Computed values

compound  symmetry  case  method  remark  result  measured
monoclinic Mo$_{4}$Se$_{3}$S$_{5}$  Cm, no. 8  -  PBE+D3(BJ)  doubtful  average electron effective mass 0.56 m_0  -
vacancy-ordered double perovskite Cs2SnCl6  Fm-3m  -1.5% biaxial strain in the (001) plane  PBEsol  -  mean atomic volume 30 Å³/atom  unstrained Cs2SnCl6 (Fm-3m): volume 30.77 Å³/atom (diffraction)
hexagonal V$_{10}$Ge$_{3}$Si$_{3}$  P$\bar{6}$2m, no. 189  -  PBE  -  DOS within ~0.4 eV of E$_{F}$ 0.826 states/eV per atom  -
trigonal SnCd$_{2}$Se$_{2}$Te  P3m1, no. 156  with the lattice vectors of SnGe$_{2}$Se$_{2}$Te  rev-vdW-DF2  -  DOS within ~0.2 eV of E$_{F}$ 0.142 states/eV per atom  -